Calculated properties

Within GGA-PBE, hexagonal NbTaN2 [P-6m2, hexagonal] is found to have a mean atomic volume of 11 Å³ per atom.

Within r²SCAN, GeSiO4 [P312] is found to have a mean atomic volume of 17 Å³ per atom.

In the lab, unstrained Ni3S2 (R32) shows a volume of 13.60 Å³/atom (diffraction). heazlewoodite (trinickel disulphide) ((11-20) in-plane biaxial strain of +1.2%) was studied in LDA, where its mean atomic volume equals 13 Å³ per atom.

monoclinic In4P2AsSb [Pm, monoclinic] was studied in PET-OMat-S (machine-learned potential), where its mean atomic volume equals 30 Å³ per atom.

As measured, unstrained LiPN2 (I-42d) has a volume of 9.31 Å³/atom (diffraction). Within GGA-PBE, chalcopyrite-type LiPN2 ((001) in-plane biaxial strain of -1.5%) is found to have a mean atomic volume of 9 Å³ per atom.

Within LDA, orthorhombic GaInSc2N4 [Cmmm, orthorhombic] is found to have a mean atomic volume of 11 Å³ per atom.

cubic dipotassium hexachlorotungstate (K2WCl6) [Fm-3m, cubic] was studied in GGA-PBE, where its mean atomic volume equals 28 Å³ per atom.

When ZrH2 (I4/mmm) is measured, the volume is 9.13 Å³/atom (diffraction). fluorite-type zirconium(II) hydride was studied in r²SCAN, where its mean atomic volume equals 9 Å³ per atom.